Simulation summary

r2SCAN+rVV10 gives rhombohedral Nb8 Te3 (R$\bar{3}$m, no. 166) a density of states within about 0.4 eV of the Fermi level of 0.924 states/eV per atom. r2SCAN predicts that triclinic Co3 Fe1 Pd1 (P1, no. 1) (Cm order) has a density of states within about 0.4 eV of the Fermi level of 0.845 states/eV per atom, a spin polarisation near the Fermi level of -69.79 % and a largest spin moment on one atom of 3.049 μB. r2SCAN gives cubic Cr1 Ni2 Sn1 (Pm$\bar{3}$m, no. 221) (remark: not the ground state) a density of states within about 0.4 eV of the Fermi level of 0.670 states/eV per atom, a spin polarisation near the Fermi level of 38.06 % and a largest spin moment on one atom of 2.938 μB. r2SCAN predicts that NbCr2MnO8 (Cm) has a density of states within about 0.4 eV of the Fermi level of 0.173 states/eV per atom, a spin polarisation near the Fermi level of 99.99 % and a largest spin moment on one atom of 2.750 μB. PBEsol gives monoclinic Ge1 Si8 Sn3 (Cm, no. 8) (-2.25% uniaxial strain along [001], other dimensions held) a density of states within about 0.4 eV of the Fermi level of 0.120 states/eV per atom, an energy relative to the unstrained cell of 4.224 meV/atom and a uniaxial stress, positive in tension of -2.411 GPa. r2SCAN+SOC gives monoclinic As1 Sb2 Te1 (C2/m, no. 12) a density of states within about 0.4 eV of the Fermi level of 0.543 states/eV per atom. HSE06 gives triclinic Au2 Hg2 Y2 Zn1 (P$\bar{1}$, no. 2) (P-1 order with 75% unlike pairs) (remark: doubtful: a label or description may not fit the structure that was computed) a density of states within about 0.4 eV of the Fermi level of 0.399 states/eV per atom. HISS gives orthorhombic Cu1 Ga2 Te4 (Fmm2, no. 42) a density of states within about 0.4 eV of the Fermi level of 0.375 states/eV per atom. WC gives monoclinic Cr1 N2 Zr1 (C2/m, no. 12) (spins parallel) a density of states within about 0.4 eV of the Fermi level of 0.316 states/eV per atom, a spin polarisation near the Fermi level of -26.62 % and a largest spin moment on one atom of 1.924 μB. LDA gives monoclinic Co1 Ni4 Si10 (C2/m, no. 12) (-1% uniaxial strain along [001]) a density of states within about 0.4 eV of the Fermi level of 0.231 states/eV per atom. r2SCAN predicts that tetragonal Ga1 S4 V2 (I4$_1$/amd, no. 141) (-2% uniaxial strain along [110]) has a density of states within about 0.4 eV of the Fermi level of 0.403 states/eV per atom, a largest spin moment on one atom of 2.049 μB, an energy relative to the unstrained cell of 2.038 meV/atom and a uniaxial stress, positive in tension of -1.827 GPa. mBEEF gives monoclinic As1 Cu3 S3 Se1 (Cm, no. 8) a density of states within about 0.4 eV of the Fermi level of 0.213 states/eV per atom. AM05 predicts that rhombohedral N8 Ti3 Y5 (R$\bar{3}$m, no. 166) has a density of states within about 0.4 eV of the Fermi level of 0.282 states/eV per atom. HSE06 gives tetragonal Mn1 N1 (I4/mmm, no. 139) a density of states within about 0.4 eV of the Fermi level of 0.207 states/eV per atom and a largest spin moment on one atom of 3.568 μB. When Mn1 N1 (theta-Mn1 N1, tetragonally distorted NaCl type, I4/mmm) is measured, the ordered moment is 3.3 μB (for Mn, 300 K, neutron powder diffraction). optB88-vdW gives tetragonal Ba1 Nb7 O9 (P4/mmm, no. 123) a density of states within about 0.4 eV of the Fermi level of 0.288 states/eV per atom. TM predicts that trigonal Mo3 Nb1 Se6 Te2 (P3m1, no. 156) (at 6 GPa) has a density of states within about 0.4 eV of the Fermi level of 0.296 states/eV per atom. TM gives trigonal Nb2 S7 Se1 Sn2 (P3m1, no. 156) a density of states within about 0.4 eV of the Fermi level of 0.334 states/eV per atom. SOGGA gives monoclinic Se3 Sn1 Te1 V1 (C2/m, no. 12) (on the lattice of VPtSe3Te) a density of states within about 0.4 eV of the Fermi level of 0.619 states/eV per atom, a spin polarisation near the Fermi level of 28.08 % and a largest spin moment on one atom of 0.868 μB. HSE06 gives orthorhombic Fe1 N2 Zr4 (Cmcm, no. 63) (no spin) a density of states within about 0.4 eV of the Fermi level of 0.360 states/eV per atom. r2SCAN gives HfMo6P4 (P-6m2) (at 3 GPa) a density of states within about 0.4 eV of the Fermi level of 0.614 states/eV per atom. TPSS predicts that Mn2B (Fddd) (+1.5% biaxial strain in the (100) plane) has a density of states within about 0.4 eV of the Fermi level of 1.039 states/eV per atom. r2SCAN+SOC predicts that gamma-Au$_9$In$_4$ (+3% biaxial strain in the (001) plane) has a density of states within about 0.4 eV of the Fermi level of 0.258 states/eV per atom. r2SCAN gives Nb2MoCo6Al3 (P4/mmm) a density of states within about 0.4 eV of the Fermi level of 0.609 states/eV per atom. PBEsol predicts that rhombohedral Al3 As6 P1 Sb4 (R3m, no. 160) has a density of states within about 0.4 eV of the Fermi level of 0.227 states/eV per atom.